First-principles data

* PdAuAl₂ (Fm-3m): GGA-PBEsol calculated band gap 0.00 eV
* Sr2La2ZnW2O12 (R-3): GGA-PBEsol formation energy -2.82 eV/atom
* Li₃BiS₄ (I4/mmm): HSE calculated band gap 0.00 eV
* Nb₄GaC₂Sb (P-6m2), under an applied pressure of 3 GPa: TM volume 14.7 Å³/atom
* AlBNP (C2/m), under an applied pressure of 10 GPa: LDA hole mass (harmonic mean over directions) 0.495 m_e
* Be₂Cd₃SSe₄ (I-4m2), biaxial ε_∥ = +3%, (001) plane: GGA-PBEsol mean electron effective mass 0.12 m_e
* Ag2Al (Pmmn): GGA-PBEsol density of states within about 0.2 eV of the Fermi level 0.314 states/eV per atom
* C8H2Cl4O4 (C2/m), at 4.5 GPa: LDA calculated band gap 3.19 eV
* Hf3S5Te (P31m): vdW-DF-cx formation energy -1.62 eV/atom
* MnCo₂ (Fd-3m): r²SCAN net magnetic moment 2.46 μB/atom
* Rb₂H₄AsPO₈ (C2): GGA-PBEsol calculated band gap 4.42 eV
* BaYSb (I4/mmm), constrained to the BaYBi lattice: HSE calculated band gap 0.00 eV
* HfZrTaNbSn2 (Ama2): rev-vdW-DF2 (remark: doubtful: it includes the strain energy of another functional's geometry) energy relative to the C2 order 0.184 meV/atom
* ZrSeTe (C2/m): r²SCAN+rVV10 density of states within about 0.2 eV of the Fermi level 0.113 states/eV per atom, shear modulus (Hill average) 21.15 GPa, Young's modulus (Hill average) 50.73 GPa, Poisson's ratio (Hill average) 0.199, longitudinal speed of sound in a polycrystal 3.130 km/s, transverse speed of sound in a polycrystal 1.918 km/s
* Fe₅Sn₂Si (Cmmm): GGA-PBEsol (remark: not the ground state) net magnetic moment 0.20 μB/atom
* cadmium hexafluorozirconate (CdZrF₆) (Cmme): optB88-vdW mean electron effective mass 0.65 m_e
* Ba₂Hf₂ZrO₈ (C2/m): r²SCAN calculated smallest direct gap 4.752 eV
* SnGeSi₄C₄ (Cm): PET-OMAD-S (machine-learned potential) volume 13.0 Å³/atom
* PdNiSn₂ (P4mm): HSE calculated band gap 0.00 eV
* cubic perovskite AgNiF₃: r²SCAN net magnetic moment 0.00 μB/atom
* MnCoSi (Cm): GGA-PBEsol (remark: not the ground state; doubtful) density of states within about 0.4 eV of the Fermi level 0.751 states/eV per atom, largest spin moment on one atom 2.612 μB; vs experimental value: MnCoSi (Pnma): ordered moment 2.6 μB (for Mn, 4.2 K, neutron diffraction)
* Ta₄FeCu₃ (P4/mmm): HSE calculated band gap 0.00 eV
* potassium hexafluorozirconate (K₂ZrF₆) (P-62m): r²SCAN bulk modulus 59 GPa
* Pd₅AuGe₃ (P6₃/mcm), under an applied pressure of 2.5 GPa: vdW-DF2 volume 17.6 Å³/atom
* MgAgAs-type ErNiSb, biaxial ε_∥ = -1%, (110) plane: r²SCAN volume 20.3 Å³/atom; vs experimental value: unstrained ErNiSb (F-43m): volume 20.55 Å³/atom (diffraction)
* Nb3Ru4Ni (I4/mmm): PET-OMat-S (machine-learned potential) bulk modulus 222 GPa
* LiHfPtGa (F-43m): MACE-MPA-0 (machine-learned potential) formation energy -0.81 eV/atom
* Ag₂HgGeS₄ (I-42m): PET-OMAD-S+D3(BJ) (machine-learned potential) bulk modulus 69 GPa
* Li₅HF₄ (R-3m), biaxial ε_∥ = +1.5%, (0001) plane: GGA-PBEsol volume 8.2 Å³/atom
* MgSc2Se2S2 (C2): GGA-PBEsol mean electron effective mass 1.35 m_e
* Eu₂H₃Cl (P-3m1): PBEsol+U largest spin moment on one atom 6.726 μB
* Mg₂CdZnTe₄ (Pm): HSE formation energy -0.81 eV/atom